formula & space group & case & theory & result & measured \\
\hline
Cr3Si-type V$_{3}$Ge & - & +2.25% shear strain between [001] and [110] & HSE12 & density of states within about 0.2 eV of the Fermi level 0.688 states/eV per atom; energy relative to the unstrained cell 0.478 meV/atom; shear stress 0.986 GPa & - \\
C18H10Cl2O2S2 & P-1 & at 2 GPa & r2SCANh & calculated smallest direct gap 1.911 eV & C18H10Cl2O2S2 (P-1) at ambient pressure: optical gap = 2.08 eV (295 K, optical spectroscopy) \\